Mo (P6/mmm) / MACE-MPA-0 (machine-learned potential) / volume 16 Å3/atom [observed: Mo (Im-3m): volume 15.58 Å³/atom (diffraction)]
2H-AlAgO2 / GW (G0W0 from PBEsol) / calculated lowest direct band-gap energy E_dir 4.009 eV
Al3In2P2As3 (No. 160), at 2 gigapascals / DFT-r2SCAN / volume 23 Å3/atom
Al2GaIn3N6 (No. 156), uniaxially strained by -2% along [0001] / MACE-MPA-0+D3(BJ) (machine-learned potential) / strain energy 3.728 meV atom⁻¹ / uniaxial stress (tension positive) -4.369 GPa